tetragonal Y2NBi [P4/nmm, #129] by r2SCAN => C33 132.5 GPa, C44 23.06 GPa, νH 0.341
monoclinic Mg2ZnS3 [Cc, #9], at the lattice parameters of Mg2ZnSe3 by r2SCAN (remark: without LO-TO splitting) => highest-frequency Γ mode without LO–TO splitting 281 cm⁻¹
rhombohedral NaRhSe2 [R-3m, #166] by HISS => B0 63 GPa
cubic YCu4In [F-43m, #216] by PBEsol => longitudinal sound velocity vl (polycrystalline) 4.813 km s⁻¹, vt (polycrystal) 2.612 km s⁻¹, elastic Debye temperature θD 350.9 K; vs observed: Debye temperature 330 K (calorimetric, relaxation calorimetry)
orthorhombic ZrTiNbGa [Cmm2, #35] by r2SCAN => a 4.779 Å, b 4.780 Å, volumetric mass density 6.907 g/cm^3, average nearest-neighbour interatomic distance 2.830 Å, average distance between Zr and its 14 nearest neighbours 3.102 Å
In2Ga2Te5Se [Cm] by HSE06+D3(BJ) => maximum zone-centre phonon frequency ω_max of the modelled cell 248.8 cm⁻¹, ΔE_mix vs. Cmc21 InGaSe3 and Cmc21 InGaTe3 18.61 meV per atom
orthorhombic Ca2PdGe [Amm2, #38] by PBEsol => lowest optical phonon frequency at Γ (imaginary shown as negative) 88.44 cm⁻¹, λe-ph 0.465, electron MFP at 300 K 4.545 nm
hexagonal CsRbSc2O4 [P-6m2, #187] by RPA@r2SCAN => enthalpy of formation -2.9 eV atom⁻¹
trigonal Al2PSb [P3m1, #156] by r2SCAN => calculated minimum vertical band gap 0.707 eV
K2S [Fm-3m], +2% uniaxial strain along [111] by HSE06@PBE => calculated VBM–CBM gap 3.3 eV
rhombohedral CoNiGe2Si2 [R-3m, #166] by PBEsol => atomic volume 14 Å³/atom
Cu3SbTe4 [P-43m] by SevenNet-0 (machine-learned potential) => atomic volume 29 Å³/atom
cubic LaRhTe [F-43m, #216] by PBEsol => hole effective mass (harmonic mean over directions) 0.209 mₑ, VRH shear modulus G 37.28 GPa, E_VRH 99.37 GPa, C11 177.7 GPa, C12 59.61 GPa
rhombohedral Sn3AsO4F3 [R3, #146] by r2SCAN (remark: doubtful: two programs disagree under PBEsol) => ⟨dNN⟩ (As site, 4-fold coordination) 1.691 Å
orthorhombic YScInN3 [Imm2, #44], biaxial ε∥ = -1%, (001) plane by r2SCAN => E_strain 3.433 meV per atom, average in-plane stress (tensile positive) -4.071 GPa
rhombohedral SrGeF6 [R-3, #148] by PBEsol (remark: without LO-TO splitting) => highest-frequency Γ mode without LO–TO splitting 619 cm⁻¹
rhombohedral Sr2MgAg [R3m, #160] by PET-OMat-S (machine-learned potential) => B0 17 GPa
tetragonal Al5P4As [I-4, #82], under 2 GPa by PBEsol (remark: without LO-TO splitting) => highest-frequency Γ mode without LO–TO splitting 444 cm⁻¹
rhombohedral CoPbF6 [R-3, #148] by PBEsol => enthalpy of formation -1.9 eV atom⁻¹
tetragonal RbClF [I4/mmm, #139] by PET-MAD-S 1.6 (machine-learned potential) => lowest optical phonon frequency at Γ (imaginary shown as negative) 44.71 cm⁻¹
orthorhombic TlCu2Bi [Pmmn, #59] by PET-OMat-S (machine-learned potential) => lowest optical phonon frequency at Γ (imaginary shown as negative) 28.07 cm⁻¹
tetragonal Sc7AlN8 [I4/mmm, #139] by SevenNet-l3i5+D3(BJ) (machine-learned potential) => B0 215 GPa
cubic Sr6ZrO8 [Fm-3m, #225] by PBEsol => lowest optical phonon frequency at Γ (imaginary shown as negative) 68.63 cm⁻¹, average electronic part of the relative permittivity 3.698, average lattice thermal conductivity at 300 K 4.558 W/m-K, average lattice thermal conductivity of the isotopically pure crystal at 300 K 4.569 W/m-K, polarization-averaged long-wavelength refractive index 1.923, birefringence (ne − no) 0.000
cubic Sr2LuAsO6 [Fm-3m, #225] by AM05 => effective mass of electrons 0.37 mₑ
tetragonal GeSi2 [I-4m2, #119], +1.2% strain applied along the [001] axis by HSE06 => calculated VBM–CBM gap 1.1 eV
rhombohedral InTi2C [R3m, #160] by rMS-RPBEl => atomic volume 15 Å³/atom
rhombohedral SrGa2H6 [R3m, #160], at the lattice parameters of RaGa2H6 by HSE06+D3(BJ) => calculated minimum vertical band gap 2.711 eV
tetragonal Fe2CoPd2Ni [P4mm, #99] by rVV10 => density of electronic states g(E) within roughly 0.2 eV on either side of the Fermi level 1.027 states/eV per atom, spin polarisation near the Fermi level -70.21 %, maximum spin magnetic moment on a single atom 2.862 Bohr magnetons
tetragonal CaMo2O4 [I41/amd, #141], +3.6% strain applied along the [100] axis by LAK => magnetic moment per atom 0.0 μB/atom
Ag2Au2SnSb [P4mm] by MACE-MPA-0 (machine-learned potential) => B0 73 GPa
monoclinic ScInY2N4 [C2/m, #12] by HSE06 => elastic Debye temperature θD 598.8 K
trigonal MgCd5Se4Te2 [P31m, #157] by r2SCAN (remark: doubtful) => κph ∥ c at 300 K 3.384 W/m-K